When sodium lanthanum titanate (space group #123) is calculated with DFT-PBE (remark: without LO-TO splitting), the highest phonon wavenumber at q = 0 (without LO–TO splitting) is 749 cm⁻¹.
When hafnium titanate (space group #119) is calculated with DFT-PBE (remark: without LO-TO splitting), the highest phonon wavenumber at q = 0 (without LO–TO splitting) is 661 cm⁻¹.
When CaZrRh6Si4 (calcium zirconium rhodium silicide) (space group #191) is calculated with MACE-MPA-0 (machine-learned potential) (remark: without LO-TO splitting), the highest phonon wavenumber at q = 0 (without LO–TO splitting) is 442 cm⁻¹.
We ran PBE+D3(BJ) on HAlO2 (space group #59) (remark: without LO-TO splitting) and found that its highest phonon wavenumber at q = 0 (without LO–TO splitting) is 3752 cm⁻¹. As measured, HAlO2 (boehmite, orthorhombic, Cmc21) has a highest zone-centre phonon of 3290 cm⁻¹ (powder, 300 K, FTIR).
We ran DFT-PBE on MgZn2SeTe2 (space group P3m1) (remark: without LO-TO splitting) and found that its highest phonon wavenumber at q = 0 (without LO–TO splitting) is 298 cm⁻¹.
When Cd2AsI (space group #156) is calculated with AM05 (remark: without LO-TO splitting), the highest phonon wavenumber at q = 0 (without LO–TO splitting) is 212 cm⁻¹.
We ran DFT-PBE on Mg3ZnO4 (magnesium zinc oxide) (space group #221) (+1% (001) biaxial strain) (remark: without LO-TO splitting) and found that its highest phonon wavenumber at q = 0 (without LO–TO splitting) is 515 cm⁻¹.
We ran DFT (r2SCAN) on indium(III) phosphide (remark: without LO-TO splitting) and found that its highest phonon wavenumber at q = 0 (without LO–TO splitting) is 296 cm⁻¹. As measured, InP (F-43m) has a highest zone-centre phonon of 305 cm⁻¹ (zinc blende, single crystal, 300 K, Raman scattering).
When tantalum phosphide (space group #187) is calculated with DFT-PBE (remark: without LO-TO splitting), the highest phonon wavenumber at q = 0 (without LO–TO splitting) is 358 cm⁻¹. In the lab, TaP (I41md) shows a highest zone-centre phonon of 411 cm⁻¹ (single crystal, Raman at room temperature).
We ran DFT-PBEsol on BaPbZr2O6 (barium lead zirconium oxide) (space group #25) (remark: without LO-TO splitting) and found that its highest phonon wavenumber at q = 0 (without LO–TO splitting) is 705 cm⁻¹.
We ran SevenNet-0 (machine-learned potential) on ScGe2BiO6 (space group #38) (remark: without LO-TO splitting) and found that its highest phonon wavenumber at q = 0 (without LO–TO splitting) is 600 cm⁻¹.
We ran PET-OMAD-S (machine-learned potential) on RhCu2Al6 (space group P2/m) (remark: without LO-TO splitting) and found that its highest phonon wavenumber at q = 0 (without LO–TO splitting) is 382 cm⁻¹.
We ran Stillinger-Weber (force field) on Zn2SeTe (space group P3m1) (+1% biaxial strain in the (0001) plane) (remark: without LO-TO splitting) and found that its highest phonon wavenumber at q = 0 (without LO–TO splitting) is 310 cm⁻¹.
We ran PBE+D3(BJ) on Al4Se3S (space group #156) (remark: without LO-TO splitting) and found that its highest phonon wavenumber at q = 0 (without LO–TO splitting) is 472 cm⁻¹.
We ran DFT-PBEsol on indium(III) arsenide (-3% (001) biaxial strain) (remark: doubtful: the smearing may have much effect on the result; without LO-TO splitting) and found that its highest phonon wavenumber at q = 0 (without LO–TO splitting) is 219 cm⁻¹. Measurements on unstrained InAs (F-43m) find a highest zone-centre phonon of 217 cm⁻¹ (at room temperature, by Raman scattering).
We ran PET-MAD-S 1.6 (machine-learned potential) on zinc-blende GaP (space group F-43m) (+1.5% shear strain between [110] and [001]) (remark: without LO-TO splitting) and found that its highest phonon wavenumber at q = 0 (without LO–TO splitting) is 353 cm⁻¹. Measurements on unstrained GaP (F-43m) find a highest zone-centre phonon of 364.2 cm⁻¹ (far-infrared ellipsometry).
We ran DFT-PBEsol on TiTaS4 (titanium tantalum sulfide) (space group #65) (remark: without LO-TO splitting) and found that its highest phonon wavenumber at q = 0 (without LO–TO splitting) is 427 cm⁻¹.
When ZrGeSi2O8 (space group Cmm2) is calculated with DFT-PBEsol (remark: without LO-TO splitting), the highest phonon wavenumber at q = 0 (without LO–TO splitting) is 874 cm⁻¹.
When MgHg5S3Se3 (space group #156) is calculated with SevenNet-0 (machine-learned potential) (remark: without LO-TO splitting), the highest phonon wavenumber at q = 0 (without LO–TO splitting) is 303 cm⁻¹.
When In4Al2P3Sb2As (space group #8) is calculated with PET-OMAD-S (machine-learned potential) (remark: without LO-TO splitting), the highest phonon wavenumber at q = 0 (without LO–TO splitting) is 408 cm⁻¹.
When cubic gallium(III) nitride is calculated with DFT-PBE (remark: without LO-TO splitting), the highest phonon wavenumber at q = 0 (without LO–TO splitting) is 518 cm⁻¹. When GaN (F-43m) is measured, the highest zone-centre phonon is 552 cm⁻¹.
We ran SevenNet-0 (machine-learned potential) on WMoO6 (tungsten molybdenum oxide) (space group #99) (remark: without LO-TO splitting) and found that its highest phonon wavenumber at q = 0 (without LO–TO splitting) is 924 cm⁻¹.
When CeRu2Si2 (cerium ruthenium silicide) (space group #139) (-0.5% (001) biaxial strain) is calculated with DFT (r2SCAN) (remark: without LO-TO splitting), the highest phonon wavenumber at q = 0 (without LO–TO splitting) is 398 cm⁻¹.
When CsCl-type SiRu (+1.6% (001) biaxial strain) is calculated with PET-OMat-S (machine-learned potential) (remark: without LO-TO splitting), the highest phonon wavenumber at q = 0 (without LO–TO splitting) is 210 cm⁻¹.
We ran DFT-PBEsol on CdZnTe2 (cadmium zinc telluride) (space group #115) ([100] axis strained uniaxially by -1.5%) (remark: without LO-TO splitting) and found that its highest phonon wavenumber at q = 0 (without LO–TO splitting) is 175 cm⁻¹.
When In6As2PSb3 (space group #157) is calculated with SevenNet-l3i5 (machine-learned potential) (remark: without LO-TO splitting), the highest phonon wavenumber at q = 0 (without LO–TO splitting) is 297 cm⁻¹.
We ran DFT-PBEsol on the Ru-Pt compound RuPt (space group #123) (remark: without LO-TO splitting) and found that its highest phonon wavenumber at q = 0 (without LO–TO splitting) is 212 cm⁻¹.
When the Ir-Rh-Ni-Al compound IrRh2NiAl4 (space group #25) is calculated with SevenNet-l3i5 (machine-learned potential) (remark: without LO-TO splitting), the highest phonon wavenumber at q = 0 (without LO–TO splitting) is 367 cm⁻¹.
We ran DFT-PBE on MgZnO2 (space group P3m1) (+1% biaxial strain in the (0001) plane) (remark: without LO-TO splitting) and found that its highest phonon wavenumber at q = 0 (without LO–TO splitting) is 508 cm⁻¹.
We ran DFT (LDA) on ZnO (space group F-43m) (remark: without LO-TO splitting) and found that its highest phonon wavenumber at q = 0 (without LO–TO splitting) is 426 cm⁻¹. When ZnO (P63mc) is measured, the highest zone-centre phonon is 552 cm⁻¹ (the silent B1 mode, at 10 K, by inelastic neutron scattering, on a single crystal).
We ran DFT-PBEsol on Ge3Si (space group #186) (remark: without LO-TO splitting) and found that its highest phonon wavenumber at q = 0 (without LO–TO splitting) is 395 cm⁻¹.
We ran r2SCAN+rVV10 on HfSSe (space group #12) (remark: without LO-TO splitting) and found that its highest phonon wavenumber at q = 0 (without LO–TO splitting) is 315 cm⁻¹.